With vdW-DF3-opt2, we obtain for C18H10S2 [P21/c] a volume per atom of 10.0 Å3/atom. As measured, C18H10S2 (P21/c) has a volume of 10.55 Å³/atom (120 K, diffraction). Calculations on tetragonal Fe5Si2Ge [I4/mmm] with rMS-RPBEl yield a magnetic moment of 0.50 μB per atom. Calculations on tetragonal Gd2CuO4 [I4/mmm] (at a pressure of 2 GPa) with DFT (PBEsol) yield a lattice parameter a of 3.845 angstrom, a c lattice constant of 11.71 angstrom, a ρ of 8.479 g cm⁻³, an average nearest-neighbor distance ⟨dNN⟩ of 2.111 angstrom, a shortest O–neighbor distance in the first coordination shell of 1.923 angstrom and a largest O–ligand distance in the first coordination shell of 2.253 angstrom. In experiments on Gd2CuO4 (I4/mmm) at ambient pressure, a = 3.892, c = 11.878 Å (295 K, X-ray diffraction). With PET-OMat-S (machine-learned potential), we obtain for Ti3VO8 [Pm] a VRH shear modulus G of 26.10 GPa, an isotropic Young's modulus in the Voigt–Reuss–Hill (VRH) scheme of 70.52 GPa, a Poisson's ratio (Voigt–Reuss–Hill average) of 0.351, a longitudinal sound speed in the polycrystalline material of 6.566 km s⁻¹, a speed of sound (shear waves, polycrystal) of 3.144 km s⁻¹ and a Debye temperature (elastic) of 410.1 K.